Calculated properties

BaAg₂Ge₂ in I4/mmm, tetragonal was studied in GGA-PBEsol, where its cell volume per atom equals 22.1 Å^3/atom. Experimentally, it has a volume of 22.42 Å³/atom (diffraction).
YBi₇Ge₈Te₂₀ in P3m1, trigonal was studied in r2SCAN+D4, where its cell volume per atom equals 31.8 Å^3/atom.
Within r²SCAN, Pd3Pb2S2 in R-3m is found to have a cell volume per atom of 20.8 Å^3/atom.
Within r2SCAN+rVV10, Cs₂Na₂Bi in R3̄m, rhombohedral is found to have a cell volume per atom of 57.3 Å^3/atom.
Within r²SCAN, Ti₈CN₃ in Cmmm, orthorhombic is found to have a cell volume per atom of 12.5 Å^3/atom.
Within HSE, La₃NdO₆ in R3̄, rhombohedral is found to have a cell volume per atom of 18.1 Å^3/atom.
Within r²SCAN, Be7NiAl8Si8N24 in P1 is found to have a cell volume per atom of 9.2 Å^3/atom.
Within r²SCAN, skutterudite RhP₃ (non-spin-polarized) is found to have a cell volume per atom of 16.2 Å^3/atom.
Li3Al2 in R-3m was studied in r²SCAN, where its cell volume per atom equals 16.2 Å^3/atom.
Within r²SCAN, Zr₄NbGa₃ in I4/mcm, tetragonal is found to have a cell volume per atom of 19.3 Å^3/atom.
Ba4GeO in C2/c was studied in r²SCAN, where its cell volume per atom equals 44.3 Å^3/atom.
Ni3Si in I-4 was studied in r²SCAN, where its cell volume per atom equals 10.9 Å^3/atom.
Within r2SCAN+rVV10, Ba5V5O14 in Cm is found to have a cell volume per atom of 14.3 Å^3/atom.
Within r²SCAN, Cu₂ZnAlF₇ in Imma, orthorhombic is found to have a cell volume per atom of 11.6 Å^3/atom.
Within r²SCAN, sulvanite-type Cu₃TaTe₄ is found to have a cell volume per atom of 26.5 Å^3/atom.
Cu₃VTe₃Se in R3m, rhombohedral was studied in r2SCAN+rVV10, where its cell volume per atom equals 24.1 Å^3/atom.
Within HSE, SmAlGe₂O₇ in P2₁/c, monoclinic is found to have a cell volume per atom of 12.0 Å^3/atom.
Hf₂AlN MAX phase was studied in r²SCAN, where its cell volume per atom equals 15.6 Å^3/atom.
ZnGaAsS in R3m, rhombohedral was studied in optB86b-vdW, where its cell volume per atom equals 21.5 Å^3/atom.
SrBi₂O₄ in C2/m, monoclinic was studied in r2SCAN+rVV10, where its cell volume per atom equals 17.8 Å^3/atom.
AgTa₂Te₄ in C2/m, monoclinic was studied in HSE, where its cell volume per atom equals 25.5 Å^3/atom.
MnCr2O4 in Fd-3m was studied in r2SCAN+U, where its cell volume per atom equals 10.8 Å^3/atom. Experiment gives MnCr2O4 (Fd-3m) a volume of 10.72 Å³/atom (diffraction).
Within r²SCAN, ZrCu₃Si₂ in C2/m, monoclinic is found to have a cell volume per atom of 14.0 Å^3/atom.
Within r²SCAN, Ag5Zn8 in I-43m is found to have a cell volume per atom of 15.4 Å^3/atom. In experiments on it, the volume is 15.62 Å³/atom (diffraction).
Sm₃Cu₆Sn₅ in Immm, orthorhombic was studied in r²SCAN, where its cell volume per atom equals 19.7 Å^3/atom.
Within r²SCAN, Pt₃Cu₇ in C2/m, monoclinic is found to have a cell volume per atom of 12.7 Å^3/atom.
Within r²SCAN, Mn₃Ga in I4/mmm, tetragonal is found to have a cell volume per atom of 14.4 Å^3/atom.
Within GGA-PBEsol, Fe₇Ge₃ in R3̄m, rhombohedral is found to have a cell volume per atom of 11.2 Å^3/atom.
Ag₈Ga₇MoO₁₆ in R3̄m, rhombohedral was studied in HSE, where its cell volume per atom equals 12.3 Å^3/atom.
Bi2Cd3Al2Te3 in R3m was studied in r2SCAN+rVV10, where its cell volume per atom equals 33.4 Å^3/atom.
ScPt₂In₂ in Pmmn, orthorhombic was studied in r²SCAN, where its cell volume per atom equals 20.2 Å^3/atom.
Within r²SCAN, V₁₅SbP₆₄ in C2, monoclinic is found to have a cell volume per atom of 16.8 Å^3/atom.